Simulation summary

Calculations on trigonal Te (P3121) (+2.4% uniaxial strain along [1-100]) with MACE-MPA-0+D3(BJ) (machine-learned potential) (remark: doubtful: it relaxed to a cell whose proportions differ from the given one's by over 8%; without LO-TO splitting) yield a top zone-centre optical mode of 96 cm⁻¹. In the lab, unstrained Te (P3221) shows a highest zone-centre phonon of 141 cm⁻¹ (Raman at room temperature).